1. iridium, (001) in-plane biaxial strain of +3%: optB88-vdW average volume per atom 15 Å3/atom [measured: unstrained Ir (Fm-3m): volume = 14.15 Å³/atom (diffraction)]
2. boron monophosphide (No. 194): PBEsol (remark: without LO-TO splitting) highest Γ-point phonon frequency 398 1/cm [measured: BP (zinc blende, F-43m): highest zone-centre phonon = 794 cm⁻¹ (300 K, Raman scattering)]
3. TaNbP2 (No. 123): optB88-vdW density of states N(E) averaged over approximately EF ± 0.2 eV 0.738 states/eV per atom
4. Sn4Sb3As (No. 221): AM05 (remark: doubtful: it includes the strain energy of another functional's geometry) mixing energy relative to SnAs and SnSb in the Fm-3m structure 26.65 meV atom⁻¹
5. rock-salt ScAs (Fm-3m): PBE average volume per atom 21 Å3/atom [measured: volume = 20.39 Å³/atom (diffraction)]
6. hexagonal H2CdO2, (0001) in-plane biaxial strain of -2.4%: LDA computed min. direct gap 2.098 eV
7. B32 NaIn, (001) in-plane biaxial strain of +2.4%: r²SCAN lowest ω_opt(Γ) (< 0 if imaginary) 98.91 1/cm
8. LiCd2P2 (I4/mmm): r²SCAN E_f -0.1 eV atom⁻¹